Computed values

| Formula | Space group | Case | Method | Result | lab value |
|---|---|---|---|---|---|
| CGeTi2 MAX phase | P63/mmc | -1.5% uniaxial strain along [0001] | GGA-PBEsol | density of electronic states g(E) within roughly 0.2 eV on either side of the Fermi level 0.391 states/eV per atom; E_strain 2.448 meV/atom; σ (uniaxial, tension positive) -3.976 GPa | - |
| gamma AlTi | - | - | r²SCAN | density of electronic states g(E) within roughly 0.2 eV on either side of the Fermi level 0.778 states/eV per atom; average v_F 4.154 10⁵ m/s | - |
| hexagonal MoN3Ta2 | P-6 | - | r²SCAN | density of electronic states g(E) within roughly 0.2 eV on either side of the Fermi level 0.411 states/eV per atom; Hill shear modulus 142.3 GPa; aggregate Young's modulus Y (VRH) 370.4 GPa; elastic stiffness constant C11 474.6 GPa; elastic stiffness constant C12 251.5 GPa; elastic stiffness constant C13 188.3 GPa | - |
| cubic K | Im-3m | +2% uniaxial strain along [110] | PBE+D4 | density of electronic states g(E) within roughly 0.2 eV on either side of the Fermi level 0.731 states/eV per atom; average v_F 8.367 10⁵ m/s; E_strain -0.589 meV/atom; σ (uniaxial, tension positive) -0.006 GPa | - |
| ScLiGe | P63mc | - | SCAN | density of electronic states g(E) within roughly 0.2 eV on either side of the Fermi level 0.202 states/eV per atom | - |
| orthorhombic C3Ta2Ti | Immm | - | r²SCAN | density of electronic states g(E) within roughly 0.2 eV on either side of the Fermi level 0.285 states/eV per atom | - |
| B2 RuTi | - | - | GGA-PBEsol | density of electronic states g(E) within roughly 0.2 eV on either side of the Fermi level 0.253 states/eV per atom; average v_F 7.357 10⁵ m/s; Hill shear modulus 116.3 GPa; aggregate Young's modulus Y (VRH) 299.2 GPa; elastic stiffness constant C11 449.8 GPa; elastic stiffness constant C12 126.2 GPa | - |
| Al3N2As | P3m1 | - | GGA-PBE | density of electronic states g(E) within roughly 0.2 eV on either side of the Fermi level 0.185 states/eV per atom | - |
| tetragonal SiTa2 | I4/mcm | +3% biaxial strain in the (110) plane | r²SCAN | density of electronic states g(E) within roughly 0.2 eV on either side of the Fermi level 0.533 states/eV per atom; Drude plasma energy ħω_p averaged over directions 3.627 eV; direction-averaged resistivity scaling figure of merit (ρ_0λ) 15.64 10⁻¹⁶ Ω m²; E_strain 37.15 meV/atom; average in-plane stress (tensile positive) 11.66 GPa | - |
| rock-salt SbSc | Fm-3m | - | LDA (VWN) | density of electronic states g(E) within roughly 0.2 eV on either side of the Fermi level 0.187 states/eV per atom; average v_F 6.684 10⁵ m/s; Drude plasma energy ħω_p averaged over directions 3.028 eV; direction-averaged resistivity scaling figure of merit (ρ_0λ) 37.02 10⁻¹⁶ Ω m² | - |
| orthorhombic AgPtW2 | Pmm2 | - | r²SCAN | density of electronic states g(E) within roughly 0.2 eV on either side of the Fermi level 0.488 states/eV per atom; average v_F 4.384 10⁵ m/s; Hill shear modulus 86.21 GPa; aggregate Young's modulus Y (VRH) 233.0 GPa; Drude plasma energy ħω_p averaged over directions 4.696 eV; direction-averaged resistivity scaling figure of merit (ρ_0λ) 12.89 10⁻¹⁶ Ω m² | - |
| tetragonal B2CNi2Y | I4/mmm | - | r²SCAN | density of electronic states g(E) within roughly 0.2 eV on either side of the Fermi level 0.483 states/eV per atom; Drude plasma energy ħω_p averaged over directions 4.755 eV; bare in-plane plasma frequency ω_p,ab 4.924 eV; c-axis Drude plasma frequency 4.397 eV; direction-averaged resistivity scaling figure of merit (ρ_0λ) 9.511 10⁻¹⁶ Ω m²; resistivity–mean free path product in the basal plane 8.805 10⁻¹⁶ Ω m² | plasma energy 4.25 eV (reflectance and EELS), plasma energy 4.25 eV (by reflectance and electron energy loss) |
| AuInBi | P4/nmm | on the lattice of AuInSb | r²SCAN | density of electronic states g(E) within roughly 0.2 eV on either side of the Fermi level 0.363 states/eV per atom | - |
| rhombohedral ordered Ga0.5Al0.5Sb | R-3m | - | GGA-PBE | density of electronic states g(E) within roughly 0.2 eV on either side of the Fermi level 0.521 states/eV per atom; average v_F 9.175 10⁵ m/s | - |
| CaF2-type Ga2Pt | - | - | WC | density of electronic states g(E) within roughly 0.2 eV on either side of the Fermi level 0.401 states/eV per atom; average v_F 10.14 10⁵ m/s; elastic stiffness constant C11 139.2 GPa; elastic stiffness constant C12 107.8 GPa | - |
| tetragonal PtRuSi2Ti | I-4m2 | - | GGA-PBE | density of electronic states g(E) within roughly 0.2 eV on either side of the Fermi level 0.538 states/eV per atom | - |